compound; symmetry; experimental value; method; result
Fe5CoP2; P1, triclinic; -; r²SCAN; volume per atom 11.3 Å³/atom
MnSb2F12; P-1, triclinic; volume 14.37 Å³/atom (diffraction); r²SCAN+U+rVV10; volume per atom 13.3 Å³/atom
benitoite-type KCaP3O9; -; -; r²SCAN0; "calculated E_g^dir 8.38 eV; volumetric mass density 2.53 g cm⁻³; E_hull (compound itself excluded from the hull) -2 meV atom⁻¹"
Mn2TiO6; P1, triclinic; -; r²SCAN+rVV10; volume per atom 9.6 Å³/atom
Be5NiN3; P-6m2, hexagonal; -; r²SCAN; "volumetric mass density 3.61 g cm⁻³; E_hull (compound itself excluded from the hull) 247 meV atom⁻¹; cohesive energy 5.04 eV atom⁻¹; density of states at the Fermi level 0.09 per eV per atom"
LiF; Amm2, orthorhombic; LiF (Fm-3m): volume 8.17 Å³/atom (diffraction); r²SCAN+rVV10; volume per atom 9.3 Å³/atom
Y2MnFeO6; P21/m, monoclinic; -; r²SCAN+U; "maximum spin polarization of the current over all directions 0.0 %; maximal altermagnetic spin-splitting energy 0.00 eV; average altermagnetic (AM) splitting of opposite-spin bands 0.000 eV; altermagnetic (AM) stabilisation energy ΔE = min(E_non-AM) − min(E_AM) -2.1 meV per magnetic atom"
HfBe; Cmcm, orthorhombic; -; PBE; "shear modulus 68 GPa; E-modulus 171 GPa"
Cs2SrTa2O7; I4/mmm, tetragonal; -; HSE06; "bulk modulus calculated with the HSE06 hybrid functional 50 GPa; HSE06 shear modulus G 39 GPa; Young's modulus calculated with HSE06 93 GPa"
delafossite AgCoO2; R-3m, rhombohedral; -; r²SCAN+rVV10; volume per atom 10.8 Å³/atom
KGdRu4Ge4; P4/mmm, tetragonal; -; PBE; ΔE_f -0.36 eV atom⁻¹
Ba3CaRu2O9; P-3m1, trigonal; -; r²SCAN linear response, mean field; mean-field Néel temperature T_N from linear-response theory 408 K
α-Na3AlH6; -; volume 10.59 Å³/atom (diffraction); PBE; volume per atom 11.5 Å³/atom
Hf2Ti3S2; P63/mmc, hexagonal; -; r²SCAN; "volumetric mass density 7.54 g cm⁻³; E_hull (compound itself excluded from the hull) 134 meV atom⁻¹; cohesive energy 5.58 eV atom⁻¹; density of states at the Fermi level 0.48 per eV per atom"
Pd3Au2; C2/m; -; r²SCAN+rVV10; ε_d of occupied Au states -3.93 eV
Li7Pt; P-6m2, hexagonal; -; r²SCAN; volume per atom 16.0 Å³/atom
NdMg7; Fm-3m, cubic; -; PBE; "shear modulus 10 GPa; E-modulus 28 GPa"
K2TlReO6; Fm-3m, cubic; -; r²SCAN; ΔE_f -1.61 eV atom⁻¹
RbLuCdF6; Imma, orthorhombic; -; r²SCAN; "volumetric mass density 4.38 g cm⁻³; E_hull (compound itself excluded from the hull) 107 meV atom⁻¹; cohesive energy 4.64 eV atom⁻¹"
BiTh2O5I; P4/nmm, tetragonal; -; r²SCAN+rVV10; "volumetric mass density 9.09 g cm⁻³; cohesive energy 6.62 eV atom⁻¹"
Mn4TaS8; P3m1, trigonal; -; r²SCAN; calculated bandgap 0.00 eV
brownmillerite-type Sr2MnGaO5; -; ordered moment 3.16 μB (for Mn, neutron powder diffraction); PBE; "largest atomic magnetic moment 2.98 μ_B; spontaneous magnetization 0.00 T; energy gain of the FM state over the most stable alternative spin configuration -90 meV per magnetic atom"
Sr3MnN3H; P63/m; -; r²SCAN; "volumetric mass density 4.57 g cm⁻³; E_hull (compound itself excluded from the hull) -39 meV atom⁻¹; cohesive energy 4.06 eV atom⁻¹; density of states at the Fermi level 0.37 per eV per atom"
LiNi3FeO5; Cm; -; r²SCAN+U; magnetic moment 0.00 μB per atom